Simulation summary

Ca4MnGe (P4/nmm, #129) by r2SCAN meta-GGA => largest site-resolved magnetic moment 3.87 μ_B, J_s 0.00 T, magnitude of the spin polarization at the Fermi level 0.00 %, energy of the lowest non-ferromagnetic order relative to the ferromagnetic state -298 meV per magnetic atom
KNaRuOsO6 (P6_3mc, #186) by r²SCAN+rVV10 => largest site-resolved magnetic moment 0.95 μ_B, J_s 0.00 T, energy of the lowest non-ferromagnetic order relative to the ferromagnetic state -61 meV per magnetic atom
Ti2Ge (I4/mmm, #139) by r2SCAN meta-GGA => largest site-resolved magnetic moment 0.59 μ_B, J_s 0.00 T, magnitude of the spin polarization at the Fermi level 0.00 %, energy of the lowest non-ferromagnetic order relative to the ferromagnetic state -10.2 meV per magnetic atom
Sr11Bi4Sb6 (I4/mmm, #139) by r²SCAN+rVV10 => largest site-resolved magnetic moment 0.16 μ_B, J_s 0.00 T, magnitude of the spin polarization at the Fermi level 0.00 %, energy of the lowest non-ferromagnetic order relative to the ferromagnetic state -4 meV per magnetic atom
ErFe2Ge2C (P4/mmm) by r2SCAN meta-GGA (remark: 4f moments left out; the magnetic order is undecided) => largest site-resolved magnetic moment 2.08 μ_B, J_s 0.00 T, magnitude of the spin polarization at the Fermi level 0.00 %, energy of the lowest non-ferromagnetic order relative to the ferromagnetic state -2 meV per magnetic atom
AlB2-type manganese diboride (P6/mmm, #191) by r2SCAN meta-GGA => largest site-resolved magnetic moment 2.90 μ_B, J_s 0.00 T, magnitude of the spin polarization at the Fermi level 0.00 %, energy of the lowest non-ferromagnetic order relative to the ferromagnetic state -212 meV per magnetic atom [measured: ordered moment = 2.6 μB (powder, for Mn, neutron diffraction), saturation moment per atom = 0.0833 μB (AlB2 type, bulk magnetic measurements)]
CuMg3O4 (I4/mcm) by r²SCAN+U => largest site-resolved magnetic moment 0.62 μ_B, J_s 0.00 T, energy of the lowest non-ferromagnetic order relative to the ferromagnetic state -88 meV per magnetic atom
ThV(BO3)2 (R-3) by r²SCAN+U => largest site-resolved magnetic moment 2.30 μ_B, J_s 0.00 T, energy of the lowest non-ferromagnetic order relative to the ferromagnetic state -1 meV per magnetic atom
Rb4FeCrO8 (Cm, #8) by r²SCAN+U (remark: the magnetic order is undecided) => largest site-resolved magnetic moment 1.43 μ_B, J_s 0.00 T, energy of the lowest non-ferromagnetic order relative to the ferromagnetic state 0.0 meV per magnetic atom
La3Ag (P4/mmm) by r²SCAN+rVV10 => largest site-resolved magnetic moment 0.30 μ_B, J_s 0.00 T, magnitude of the spin polarization at the Fermi level 0.00 %, energy of the lowest non-ferromagnetic order relative to the ferromagnetic state -61.5 meV per magnetic atom
ZnCoS2 (P-4m2) by DFT (PBEsol) => largest site-resolved magnetic moment 1.60 μ_B, J_s 0.00 T, energy of the lowest non-ferromagnetic order relative to the ferromagnetic state -116 meV per magnetic atom
Sr8Ni7H24 (P-3m1, #164) by r2SCAN meta-GGA => largest site-resolved magnetic moment 0.69 μ_B, J_s 0.00 T, magnitude of the spin polarization at the Fermi level 0.00 %
CoHf2NbS6 (R-3, #148) by r2SCAN meta-GGA => largest site-resolved magnetic moment 1.80 μ_B, J_s 0.00 T, magnitude of the spin polarization at the Fermi level 0.00 %
Ta2V4O9 (P3c1, #158) by r²SCANh => largest site-resolved magnetic moment 2.10 μ_B, J_s 0.00 T, energy of the lowest non-ferromagnetic order relative to the ferromagnetic state -173 meV per magnetic atom
CrTiTaO6 (P312) by r2SCAN meta-GGA => largest site-resolved magnetic moment 2.34 μ_B, J_s 0.00 T, energy of the lowest non-ferromagnetic order relative to the ferromagnetic state -3 meV per magnetic atom
Ba2CuTeO6 (P-1) by r²SCAN+U => largest site-resolved magnetic moment 0.69 μ_B, J_s 0.00 T, energy of the lowest non-ferromagnetic order relative to the ferromagnetic state -7.3 meV per magnetic atom
Fe5AlS8 (P3m1, #156) by r2SCAN meta-GGA => largest site-resolved magnetic moment 3.46 μ_B, J_s 0.00 T, magnitude of the spin polarization at the Fermi level 0.00 %, energy of the lowest non-ferromagnetic order relative to the ferromagnetic state -312 meV per magnetic atom
K2IrTaO6 (Fm-3m, #225) by r2SCAN meta-GGA => largest site-resolved magnetic moment 0.80 μ_B, J_s 0.19 T, magnitude of the spin polarization at the Fermi level 93 %, energy of the lowest non-ferromagnetic order relative to the ferromagnetic state 22 meV per magnetic atom
LiPdCrO4 (Imma) by r²SCAN+U => largest site-resolved magnetic moment 2.39 μ_B, J_s 0.00 T, energy of the lowest non-ferromagnetic order relative to the ferromagnetic state -22 meV per magnetic atom
Mn2TeS (Pmn2_1, #31) by r²SCAN+rVV10 => largest site-resolved magnetic moment 4.15 μ_B, J_s 0.00 T, energy of the lowest non-ferromagnetic order relative to the ferromagnetic state -168 meV per magnetic atom
FeRh2O4 (I4_1/amd, #141) by r²SCAN+U => largest site-resolved magnetic moment 3.34 μ_B, energy of the lowest non-ferromagnetic order relative to the ferromagnetic state -6.3 meV per magnetic atom
NaCoO2 (Pna21) by r²SCAN+U => largest site-resolved magnetic moment 2.75 μ_B, J_s 0.00 T, energy of the lowest non-ferromagnetic order relative to the ferromagnetic state -187.5 meV per magnetic atom
TiCo4BeGa2 (P4/mmm, #123) by r2SCAN meta-GGA => largest site-resolved magnetic moment 0.86 μ_B, J_s 0.00 T, magnitude of the spin polarization at the Fermi level 0.00 %, energy of the lowest non-ferromagnetic order relative to the ferromagnetic state -37 meV per magnetic atom
Ni6CrO8 (P-4m2, #115) by r²SCAN+U+rVV10 => largest site-resolved magnetic moment 1.67 μ_B, J_s 0.00 T, magnitude of the spin polarization at the Fermi level 0.00 %, energy of the lowest non-ferromagnetic order relative to the ferromagnetic state -43 meV per magnetic atom
CoGa (R-3m, #166) by r2SCAN meta-GGA (remark: the magnetic order is undecided) => largest site-resolved magnetic moment 2.13 μ_B, J_s 0.26 T, magnitude of the spin polarization at the Fermi level 25 %, energy of the lowest non-ferromagnetic order relative to the ferromagnetic state 1 meV per magnetic atom
CoTiNb2O8 (C2) by r²SCAN+U => largest site-resolved magnetic moment 2.60 μ_B, J_s 0.00 T, energy of the lowest non-ferromagnetic order relative to the ferromagnetic state -4 meV per magnetic atom
RbScF3 (R-3m, #166) by r2SCAN meta-GGA (remark: the magnetic order is undecided) => largest site-resolved magnetic moment 0.55 μ_B, J_s 0.00 T
V4CN3 (P-6m2, #187) by r2SCAN meta-GGA (remark: the magnetic order is undecided) => largest site-resolved magnetic moment 0.11 μ_B, J_s 0.11 T, magnitude of the spin polarization at the Fermi level 44 %, energy of the lowest non-ferromagnetic order relative to the ferromagnetic state 2 meV per magnetic atom
K3Ba2P (R-3m, #166) by r2SCAN meta-GGA (remark: the magnetic order is undecided) => largest site-resolved magnetic moment 0.03 μ_B, J_s 0.01 T, magnitude of the spin polarization at the Fermi level 16 %
Cs2NiInO4 (Cmc2_1, #36) by r²SCAN+U => largest site-resolved magnetic moment 1.89 μ_B, J_s 0.00 T, energy of the lowest non-ferromagnetic order relative to the ferromagnetic state -11 meV per magnetic atom
Mn3Sb (I4/mmm, #139) by r2SCAN meta-GGA => largest site-resolved magnetic moment 3.72 μ_B, J_s 0.00 T, magnitude of the spin polarization at the Fermi level 0.00 %, energy of the lowest non-ferromagnetic order relative to the ferromagnetic state -84.6 meV per magnetic atom
Co2P (Pnma) by r2SCAN meta-GGA => largest site-resolved magnetic moment 1.23 μ_B, J_s 0.00 T, magnitude of the spin polarization at the Fermi level 0.00 %, energy of the lowest non-ferromagnetic order relative to the ferromagnetic state -28.6 meV per magnetic atom